Simulation summary

According to PBE+D3(BJ), Cd1 Cu1 O2 (P4/mmm, tetragonal) has an average DOS within approximately ±0.2 eV of the Fermi level of 0.194 states/eV per atom and an average Fermi velocity of 6.108 10⁵ m/s.

According to PBEsol, LaAgSb2 (P4/nmm) has a lattice parameter a of 4.374 angstrom, a lattice constant c of 10.68 angstrom, a density ρ of 7.971 g/cm³ and a nearest-neighbor distance averaged over all atoms of 3.003 angstrom. Experimentally, it has a = 4.394, c = 10.868 Å (tetragonal layered, single crystal, 240 K, single-crystal X-ray diffraction).

At the GW (G0W0 from PBE) level, cubic Na3SbSe4 (+2.4% biaxial strain in the (001) plane, other dimensions held) shows a calculated electronic band gap of 2.19 eV.

According to PW91, Ge2 Pb1 Sn1 (P-4m2, tetragonal) has an average DOS within approximately ±0.2 eV of the Fermi level of 0.085 states/eV per atom.